[DFT-HSE06] nickel(III) oxide (Ni₂O₃) (R3̄): calculated E_gap = 2.37 eV
[r2SCANh] Mg₂RuH₄ (Cmcm): calculated E_gap = 1.68 eV
[r2SCAN+U+rVV10] Li7V2O2Cl9 (C2/m): calculated E_gap = 1.18 eV
[DFT-r2SCAN] PtGeS (R3): calculated E_gap = 1.23 eV
[DFT-HSE06] ScSBr (P3m1): calculated E_gap = 3.64 eV
[DFT-HSE06] Na₂Pd₃Se₄ (Immm): calculated E_gap = 1.01 eV
[DFT-HSE06] RbSrLaI₆ (P312): calculated E_gap = 4.28 eV
[r2SCAN+rVV10] Tl₄TaS₄I (P6₃): calculated E_gap = 2.17 eV
[DFT-HSE06] HgPdF₄ (I4/mcm): calculated E_gap = 2.28 eV
[DFT-r2SCAN] KSbTe2 (R-3m): calculated E_gap = 0.97 eV
[DFT-r2SCAN] CoBr2 (I-42d): calculated E_gap = 1.91 eV; vs measured: CoBr2 (P-3m1): band gap 3.0 eV (film, 1 layer, scanning tunnelling spectroscopy)
[DFT-r2SCAN] BeP2O6 (P6222): calculated E_gap = 7.15 eV
[r2SCAN+U+rVV10] manganese tellurite (MnTeO₃) (Pnma): calculated E_gap = 3.05 eV
[DFT-PBE] Tm₂Pd₃Si₅ (Ibam) (remark: 4f levels left out): calculated E_gap = 0.00 eV
[r2SCAN+U+rVV10] FeTiF₈ (Pmn2₁): calculated E_gap = 1.43 eV
[DFT-HSE06] Au2O(CO3) (P-1): calculated E_gap = 1.20 eV
[PBE0] MgB2O4 (P21/c): calculated E_gap = 7.85 eV
[DFT-HSE06] Nb₂SeI₆ (C2/c): calculated E_gap = 1.35 eV
[DFT-HSE06] sodium oxide (Na₂O) (Pnma): calculated E_gap = 2.47 eV
[DFT-HSE06] Rb₂LiAlF₆ (P6₃mc): calculated E_gap = 9.94 eV
[DFT-HSE06] β-silver cadmium iodide (I4̄): calculated E_gap = 2.86 eV
[DFT-HSE06] CsCuZn2Se3 (P42/mmc): calculated E_gap = 1.38 eV
[DFT-HSE06] B2P3 (Cmc21): calculated E_gap = 1.07 eV
[DFT-HSE06] K2Zn3SiAs4 (C222): calculated E_gap = 1.01 eV
[DFT-HSE06] CsMo₃S₃ (P6₃/m): calculated E_gap = 0.00 eV
[DFT-HSE06] SrSn₂ICl₅ (Ama2): calculated E_gap = 3.22 eV
[DFT-HSE06] K2SnS2 (P21/m): calculated E_gap = 0.61 eV
[DFT-HSE06] Na₂MgFeH₆ (P3̄m1): calculated E_gap = 3.40 eV
[r2SCAN+rVV10] LaVF7 (Pmmn): calculated E_gap = 0.94 eV
[DFT-r2SCAN] EuRe₄B₄ (P4₂/n): calculated E_gap = 0.00 eV
[DFT-HSE06] NaAg₂PS₄ (I4̄2m): calculated E_gap = 1.60 eV
[DFT-r2SCAN] HfZr₂Rh (I4̄2m): calculated E_gap = 0.00 eV